Q: What does r²SCAN give for Ag₂VNbO₆ (Fm3̄m)?
A: The volume per atom is 11.5 A^3/atom.

Task: estimate the PET-MAD-S 1.6+D3(BJ) (machine-learned potential) result for t-HfO₂ (remark: without LO-TO splitting).
Answer: highest phonon wavenumber at q = 0 (without LO–TO splitting) 690 cm-1
Experiment gives HfO2 (monoclinic, P21/c) a highest zone-centre phonon of 774 cm⁻¹ (highest Raman-active mode, Raman spectroscopy).

Task: estimate the PBE+D3 result for MgCdZnO₃ (P3m1) (+4.5% strain along the [0001] axis, no transverse cell relaxation).
Answer: energy difference ΔE with respect to the unstrained lattice 17.44 meV per atom and uniaxial stress (+ tensile, − compressive) 9.072 GPa

Task: estimate the MACE-MPA-0 (machine-learned potential) result for Mg7V (Fm-3m) (remark: not the ground state).
Answer: formation energy 0.17 eV per atom

Task: estimate the SevenNet-0 (machine-learned potential) result for B1 AlSb.
Answer: volume per atom 23.8 A^3/atom
In experiments on AlSb (F-43m), the volume is 28.86 Å³/atom (diffraction).

Task: estimate the MACE-MPA-0 (machine-learned potential) result for ZrAl5C6 (C2/m).
Answer: min. optical phonon freq. at Γ (imag. as negative) 104.7 cm-1

Task: estimate the rev-vdW-DF2 result for h-BN (P63/mmc).
Answer: volume per atom 9.0 A^3/atom
Experiment gives it a volume of 9.04 Å³/atom (diffraction).

Task: estimate the rigid-ion Morse (force field) result for B3 ZnO (remark: without LO-TO splitting).
Answer: highest phonon wavenumber at q = 0 (without LO–TO splitting) 472 cm-1
When ZnO (P63mc) is measured, the highest zone-centre phonon is 552 cm⁻¹ (the silent B1 mode, at 10 K, by inelastic neutron scattering, on a single crystal).